Computed values

Calculations on ε-In2S3 with a fit to the RPA's screening (on r²SCAN's bands) yield a range-separation parameter of 1.26 Å⁻¹.
Calculations on the (100) surface of rock-salt ScSe with DFT (r2SCAN) yield a work function φ of 3.1 eV.
With hybrid DFT (HSE06), we obtain for In12P12ClF71 (Cm) a calculated VBM–CBM gap of 5.6 eV.
Calculations on AlMg2AgTe4 (I-42m) with DFT (r2SCAN) yield an electronic part of the relative permittivity at the r²SCAN level of 6.06.
Calculations on ZnBeGe2As4 (I-42m) with QSGW with the vertex yield a QP energy gap at the vertex-corrected QSGW level of 0.72 eV and a minimum direct band gap from QSGW with vertex corrections of 0.95 eV.
With DFT (r2SCAN), we obtain for ZnDyPO (R-3m) (remark: 4f moments left out) a magnetic moment per atom of 0.0 μB per atom.
Calculations on a V_O center in ilmenite-type NbLiO3 with the study of a defect in HSE06 (with r²SCAN's lattice and size correction) yield a defect acceptor ionization energy EA − EV calculated with HSE06 of 4.66 eV, a ΔE between deepest V_anion level and nearest band edge (HSE06) of 1.61 eV and an EC − ED (HSE06) of 1.61 eV.
With DFT (PBEsol), we obtain for Sn3Zr5C (P6_3/mcm) a volume of 20 Å³/atom. When it is measured, the volume is 19.82 Å³/atom (diffraction).
Calculations on a Li_Zn center in β-ZnP2 (P2_1/c) with the study of a defect (r²SCAN, against HSE06's band edges) yield a defect formation energy for a midgap Fermi level, minimized over the allowed atomic chemical potentials of 0.34 eV.
Calculations on Er2Ra3O5Br2 (I4/mmm) with DFT (r2SCAN) yield a volume of 22 Å³/atom.
Calculations on Al4In4Cu8Te15S (P1) with DFT (r2SCAN) yield a D_calc of 5.56 g/cm3, a decomposition energy ΔEd (compound minus competing phases) of 22 meV/atom and a crystal binding energy relative to isolated atoms of 3.29 eV atom⁻¹.
Calculations on RuMgB (Fddd) with r²SCAN+rVV10 yield a bulk modulus B of 171 GPa.
Calculations on ScBiS3 (R3c) with r²SCAN+rVV10 yield a heat of formation of -1.3 eV atom⁻¹.
With DFT (r2SCAN), we obtain for IrPtCa2O6 (C2/m) a heat of formation of -1.8 eV atom⁻¹.
With r²SCAN+U+rVV10, we obtain for the (210) surface of ScCuBa2O4 (P4/mmm) a surface formation energy of 1.2 J/m².
Calculations on TiCu4S4 (I-42m) with DFT (r2SCAN) yield a volume of 17 Å³/atom.